First-principles data

- Cd3Zn2STe4 (R3m): GGA-PBEsol elastic constant C13 31.16 GPa, elastic constant C33 84.58 GPa, elastic constant C44 14.85 GPa, Poisson's ratio (Hill average) 0.333, longitudinal speed of sound in a polycrystal 3.532 km/s, transverse speed of sound in a polycrystal 1.767 km/s
- tetragonal Rh5Ni (P4/mmm, no. 123), uniaxially strained by +1% along [001]: r²SCAN volume 13.2 Å³/atom
- tetragonal CuRhPt4Al6 (I4/mmm, no. 139): BEEF-vdW energy of formation -0.81 eV/atom
- monoclinic ordered Ba0.5Ca0.5S2 (P2/c, no. 13): r²SCAN mean electron mass 0.73 m_e
- monoclinic MgAu2F8 (C2/m, no. 12), (001)-plane biaxial strain: -4.5%: r2SCAN+D3(BJ) (remark: doubtful) energy relative to the unstrained cell 29.34 meV/atom
- Ca2CdZnTe4 (I-4): DFT-LDA (remark: doubtful: it includes the strain energy of another functional's geometry) energy of formation -0.81 eV/atom
- rock salt AlN, (111)-plane biaxial strain: -1%: HSE calculated band gap 6.24 eV; vs experiment: unstrained AlN (phase not stated): band gap = 6.2 eV (extrapolated to 0 K, Varshni fit)
- wurtzite GaAs (P6_3mc, no. 186), +6.75% shear deformation between [0001] and [11-20]: mBJ calculated band gap 1.28 eV; vs experiment: unstrained GaAs (zincblende, F-43m): band gap = 1.42 eV (300 K, spectroscopic ellipsometry)
- tetragonal Cs2Ca2AsBi (P4mm, no. 99): GGA-PBEsol bulk modulus 18 GPa
- Mo2BC (Amm2): HSE volume 9.9 Å³/atom
- cubic Nb (Im-3m, no. 229): PET-MAD-S 1.6 (machine-learned potential) volume 18.2 Å³/atom; vs experiment: volume = 18.56 Å³/atom (diffraction)
- MgZnO2 (P-6m2), +2% biaxial strain in the (10-10) plane: PBEsol on HSE06 bands + spin-orbit coupling electron mobility at 300 K (mean over directions) 161.6 cm²/(V s), electron mobility at 300 K (in the strained plane, on average) 159.3 cm²/(V s), electron mobility at 300 K (normal to the strained plane) 166.1 cm²/(V s)
- tetragonal CaCu2SiSe4 (I-42m, no. 121): HSE bulk modulus 51 GPa
- tetragonal Zr2Ir2BiSb (P-4m2, no. 115): GGA-PBEsol elastic Debye temperature 290.1 K
- rhombohedral FePtF6 (R-3, no. 148): GGA-PBEsol volume 13.0 Å³/atom
- monoclinic TiNbC (Cm, no. 8): HISS calculated band gap 0.00 eV